Calculated properties

| crystal | space group | case | theory | remark | result | experiment |
|---|---|---|---|---|---|---|
| monoclinic InSe | C2/m | +1.5% biaxial strain in the (010) plane | HSE06@PBE | - | calculated minimum direct energy gap 1.547 eV | unstrained InSe (rhombohedral, R3m): smallest direct gap = 1.35 eV |
| AlGa$_{3}$O$_{6}$ | #8 | +1.6% strain along [010], no Poisson relaxation | GGA-PBE | - | E$_{strained}$ − E$_{unstrained}$ 2.428 meV per atom; uniaxial stress (+ tensile, − compressive) 4.943 GPa | - |
| C$_{2}$NbTa | #8 | +1% [001] uniaxial strain | r²SCAN | - | DOS near E$_{F}$ (about ±0.4 eV) 0.321 states/eV per atom | - |
| AgF$_{8}$FeRb$_{4}$ | #12 | - | SevenNet-l3i5 (machine-learned potential) | not the ground state | polycrystalline shear modulus in the Voigt-Reuss-Hill approximation 12.05 GPa; polycrystalline Young's modulus (Hill) 31.42 GPa | - |
| CdHgSeTe | Pmm2 | +1.8% shear strain between [001] and [010] | SevenNet-0 (machine-learned potential) | - | E$_{strained}$ − E$_{unstrained}$ 0.453 meV per atom; τ 0.240 GPa | - |
| MoS$_{8}$TaW$_{2}$ | #187 | - | GFN1-xTB (tight binding) | - | K$_{0}$ 60 GPa | - |
| lanthanum lutetium oxide | #156 | under biaxial strain of +3% in the (0001) plane, other dimensions fixed | GGA-PBEsol | - | mean nearest-neighbor separation 2.332 Å; shortest center-to-vertex distance in the Lu coordination polyhedron 2.142 Å; maximum first-shell Lu–neighbour separation r$_{max}$ 2.291 Å | - |
| BLiZn$_{3}$ | #191 | at p = 12 GPa | PW91 | doubtful | DOS near E$_{F}$ (about ±0.2 eV) 0.222 states/eV per atom | - |
| O$_{6}$SnTi$_{2}$ | #21 | - | MACE-MPA-0 (machine-learned potential) | - | V/N 21.4 Å3/atom | - |
| fluorite CdF2 | Fm-3m | - | r²SCAN | without LO-TO splitting | maximum zone-center phonon frequency (no LO-TO splitting) 312 cm⁻¹ | highest zone-centre phonon = 315 cm⁻¹ (300 K, Raman scattering) |
| fcc copper | - | - | PBE+D3 | - | DOS near E$_{F}$ (about ±0.2 eV) 0.298 states/eV per atom; average Fermi velocity 10.93 10⁵ m/s | - |
| LiMnF3 | R-3c | - | HSE | not the ground state | net magnetic moment μ 1.00 μB per atom | - |